[optB88-vdW] In4P3Sb in P3m1: volume per atom = 29.3 Å³ per atom
[PBEsol] CdZnTe2 in P-4m2, +2.4% equibiaxial strain in (110): a-axis lattice constant = 4.412 Å, length of lattice vector c = 6.466 Å, density = 5.721 g/cm^3, mean nearest-neighbor separation = 2.699 Å, minimum first-shell distance around Cd = 2.812 Å, largest Cd–ligand distance in the first coordination shell = 2.812 Å
[Tersoff (force field)] SiGe in Cm, +1.6% biaxial strain in the (010) plane (remark: without LO-TO splitting): highest optical phonon frequency at Γ = 499 cm^-1 [measured: Si0.5Ge0.5 (diamond-type random alloy, Fd-3m): highest zone-centre phonon = 490 cm⁻¹ (film, 300 K, Raman scattering)]
[PBE] NbAs in I4_1md: volume per atom = 17.8 Å³ per atom [measured: volume = 17.39 Å³/atom (diffraction)]
[PET-OMat-S (machine-learned potential)] NaTaN2 in R-3m: volume per atom = 12.2 Å³ per atom
[PBE] Nb2V2WMo in C2/m: density = 9.611 g/cm^3, mean nearest-neighbor separation = 2.725 Å, a-axis lattice constant = 8.906 Å, b lattice parameter = 5.153 Å, length of lattice vector c = 5.208 Å, β angle of the conventional unit cell = 124.9 °
[PBEsol] Ni6GaAl in P4/mmm: magnetic moment per atom = 0.18 Bohr magnetons per atom
[PBEsol] WZ InP, ε_biax = +2% in the (0001) plane, all other strains zero: mean nearest-neighbor separation = 2.569 Å, minimum first-shell distance around In = 2.569 Å, largest In–ligand distance in the first coordination shell = 2.577 Å
[PET-MAD-S 1.6 (machine-learned potential)] KNi2Se2 in I4/mmm, -2% equibiaxial strain in (001): energy relative to the unstrained structure = 1.831 meV per atom, avg. in-plane stress (+ = tension) = -0.776 GPa
[PBE] HfZrW2P4 in Pmm2, -2.25% equibiaxial strain in (010): energy relative to the unstrained structure = 16.17 meV per atom, avg. in-plane stress (+ = tension) = -7.153 GPa
[PBEsol] NaV2O5 in Cmcm: largest atomic spin magnetic moment = 0.537 μ_B
[PET-MAD-S 1.6 (machine-learned potential)] CdS2 in Pa-3, at the lattice parameters of ZnS2: isotropic aggregate V_P = 5.903 km/s, polycrystalline shear wave velocity = 2.489 km/s, Debye temperature (elastic) = 322.9 K
[PBEsol] MoS2, isolated sheet: E_f = -0.79 eV per atom
[PBE] rhombohedral perovskite CsGeCl3, -0.75% equibiaxial strain in (0001): volume per atom = 33.4 Å³ per atom
[rSCAN] Mg2CdZn3O6 in Cm (remark: doubtful: it includes the strain energy of another functional's geometry): E_f = -2.00 eV per atom
[PBEsol] Pd2GeSi in P21/m, +0.75% biaxial strain in the (010) plane: volume per atom = 15.2 Å³ per atom
[AM05] ThMn2 in P63/mmc, no spin (remark: doubtful: it includes the strain energy of another functional's geometry): E − E_FM (FM-initialized reference) = 90.25 meV per Mn atom
[PBE] Ga3Ge2 in P4/mbm: E_f = 0.15 eV per atom
[PBE] PdFe in R-3m, at the lattice parameters of NiFe: mean nearest-neighbor separation = 2.512 Å, mean distance d_avg of the 12 nearest atoms from the Pd site = 2.519 Å
[LDA] Ga3SbAs2 in P3m1: C44 = 35.57 GPa
[MACE-MPA-0+D3(BJ) (machine-learned potential)] chalcopyrite MgSiN2, ε_[001] = +0.5%, uniaxial: volume per atom = 10.6 Å³ per atom
[PBEsol0] LaBiIn2O6 in P-3m1, -1.6% equibiaxial strain in (0001): calculated smallest direct gap = 4.264 eV
[PBEsol] Mg3CdF8 in Cmmm, +1.5% uniaxial strain along [100]: a-axis lattice constant = 6.797 Å, b lattice parameter = 6.782 Å, length of lattice vector c = 6.320 Å, density = 3.845 g/cm^3, mean nearest-neighbor separation = 2.026 Å, minimum first-shell distance around Mg = 1.998 Å
[B3PW91] Tl3SbTe3 in R3m: calculated smallest direct gap = 1.468 eV
[SevenNet-l3i5 (machine-learned potential)] Mn3Co3Sn2 in P4mm, ε_[100] = +1.5%, uniaxial (remark: not the ground state): energy relative to the unstrained structure = 0.760 meV per atom, tension-positive uniaxial stress = 1.295 GPa
[rev-vdW-DF2] ScInN2 in Cmmm: volume per atom = 12.3 Å³ per atom
[PBEsol] YGaAl2N4 in Cm: average electron effective mass = 0.24 m_e
[r2SCAN] MgSiO3 in R3c, -1.2% biaxial strain in the (0001) plane: calculated smallest direct gap = 6.198 eV [measured: unstrained MgSiO3 (enstatite, Pbca): band gap = 8.8 eV (300 K, normal-incidence specular reflectance)]
[optB88-vdW] Ba2ZrTiO6 in P4/mmm, +1% uniaxial strain along [001]: calculated bandgap = 2.19 eV [measured: unstrained Ba2ZrTiO6 (alloy, Pm-3m): band gap = 3.3 eV (diffuse reflectance)]
[PBE] SnSi3 in C2: density = 3.939 g/cm^3, mean nearest-neighbor separation = 2.430 Å, a-axis lattice constant = 9.737 Å, b lattice parameter = 7.021 Å, length of lattice vector c = 6.940 Å, β angle of the conventional unit cell = 133.8 °
[AM05] AgSbO2 in C2/m: average electron effective mass = 0.61 m_e
[r2SCAN] ZnCd3S4 in Cm, 46% unlike-species pairs, P1 ordering: calculated bandgap = 1.79 eV